How well do first-principles methods describe NdNbO4 (I41/a)?

Volume: calculated: PET-OMat-S (machine-learned potential) 13.93 Å³/atom; DFT (PBEsol) 12.96 Å³/atom | lab: 13.63 Å³/atom (diffraction)
Lattice constant c: calculated: DFT (PBEsol) 11.15 Å | lab: 11.476 Å (diffraction)
Lattice constant a: calculated: DFT (PBEsol) 5.282 Å | lab: 5.34 Å (diffraction)